Calculated properties

We ran r2SCAN+D3(BJ)-ATM on KAgTl2O2 [No. 8] (remark: without LO-TO splitting) and found that its top optical phonon is 375 cm-1.

We ran r²SCAN on CdHgZn2Se4 [No. 111] (shear strain of +4.5% between the [110] and [001] directions) (remark: without LO-TO splitting) and found that its top optical phonon is 200 cm-1.

We ran MACE-MPA-0+D3(BJ) (machine-learned potential) on magnesium thioaluminate (MgAl2S4) [No. 166] (remark: without LO-TO splitting) and found that its top optical phonon is 565 cm-1.

When 3R-NbSe2 [R3m] (+1% biaxial strain in the (0001) plane) is calculated with rVV10 (remark: without LO-TO splitting), the top optical phonon is 261 cm-1.

We ran HSE on ScZn2 [P-62m] (remark: without LO-TO splitting) and found that its top optical phonon is 239 cm-1.

We ran r²SCAN on Lu2HfN3 [No. 164] (remark: without LO-TO splitting) and found that its top optical phonon is 537 cm-1.

We ran r²SCAN on Pd3HfSe5 [No. 146] (remark: without LO-TO splitting) and found that its top optical phonon is 219 cm-1.

We ran r²SCAN on In5As4Sb [No. 119] (uniaxial [001] strain of +2.4%, laterally clamped) (remark: without LO-TO splitting) and found that its top optical phonon is 217 cm-1.

When ZrTaSi [No. 139] (shear strain of +3% between the [001] and [100] directions) is calculated with r²SCAN (remark: without LO-TO splitting), the top optical phonon is 353 cm-1.

When Zr4NiGa [I422] is calculated with MACE-MPA-0 (machine-learned potential) (remark: without LO-TO splitting), the top optical phonon is 170 cm-1.

When Mg5S4Te [R3m] is calculated with r²SCAN (remark: without LO-TO splitting), the top optical phonon is 404 cm-1.

We ran GGA-PBEsol on PdBaAs [No. 187] (remark: without LO-TO splitting) and found that its top optical phonon is 211 cm-1.

We ran HSE on ZnBr3 [No. 5] (remark: without LO-TO splitting) and found that its top optical phonon is 221 cm-1.

We ran N12 on MgV3N [No. 221] (remark: without LO-TO splitting) and found that its top optical phonon is 699 cm-1.

We ran PET-OMat-S (machine-learned potential) on vanadium phosphide (VP) [No. 109] (keeping the WP lattice) (remark: without LO-TO splitting) and found that its top optical phonon is 339 cm-1.

When Mg2Zn2S3Te [No. 160] is calculated with BLYP (remark: without LO-TO splitting), the top optical phonon is 370 cm-1.

When ScAlN2 [I41/amd] (-4.5% biaxial strain in the (110) plane) is calculated with GGA-PBEsol (remark: without LO-TO splitting), the top optical phonon is 779 cm-1.

We ran r²SCAN on Ag2CaSnCl6 [R3] (remark: without LO-TO splitting) and found that its top optical phonon is 230 cm-1.

We ran GGA-PBEsol on Zr2GaC [No. 160] (remark: without LO-TO splitting) and found that its top optical phonon is 588 cm-1.

When tungsten thiotetrachloride (WSCl4) [No. 2] is calculated with rVV10 (remark: without LO-TO splitting), the top optical phonon is 539 cm-1.

When RuW2AlN4 [P3m1] is calculated with PET-OMat-S (machine-learned potential) (remark: without LO-TO splitting), the top optical phonon is 832 cm-1.

When anatase TiO2 [I41/amd] (+4.5% shear strain between [100] and [001]) is calculated with r²SCAN (remark: without LO-TO splitting), the top optical phonon is 635 cm-1. Experiment gives unstrained TiO2 (anatase, I41/amd) a highest zone-centre phonon of 639 cm⁻¹ (powder, Raman).

When TaWNb2C4 [P3m1] is calculated with PET-OMat-S (machine-learned potential) (remark: without LO-TO splitting), the top optical phonon is 693 cm-1.

We ran r²SCAN on In4PAsSb2 [No. 25] (external pressure of 6 GPa) (remark: without LO-TO splitting) and found that its top optical phonon is 325 cm-1.

When TaHfMoS6 [No. 156] is calculated with rVV10 (remark: without LO-TO splitting), the top optical phonon is 405 cm-1.

We ran SevenNet-0 (machine-learned potential) on InGa3NAs3 [Pm] (+3% biaxial strain in the (010) plane) (remark: without LO-TO splitting) and found that its top optical phonon is 384 cm-1.

We ran HSE on AuCoS2 [No. 166] (remark: without LO-TO splitting) and found that its top optical phonon is 459 cm-1.

When zinc-blende SiGe [F-43m] (+3.6% uniaxial strain along [001]) is calculated with LDA (remark: without LO-TO splitting), the top optical phonon is 406 cm-1. As measured, Si0.5Ge0.5 (diamond-type random alloy, Fd-3m) has a highest zone-centre phonon of 490 cm⁻¹ (film, 300 K, Raman scattering).

When Hg3CdSe2Te2 [No. 25] is calculated with Stillinger-Weber (force field) (remark: without LO-TO splitting), the top optical phonon is 230 cm-1.

We ran GGA-PBEsol on In3AlP2As2 [P3m1] (-1.5% uniaxial strain along [1-100]) (remark: without LO-TO splitting) and found that its top optical phonon is 368 cm-1.

We ran GGA-PBEsol on Cs2Pd2PtSe4 [No. 69] (+1.5% biaxial strain in (010), no Poisson relaxation) (remark: without LO-TO splitting) and found that its top optical phonon is 244 cm-1.

We ran rigid-ion Morse (force field) on SrMgO2 [P4/mmm] (remark: without LO-TO splitting) and found that its top optical phonon is 585 cm-1.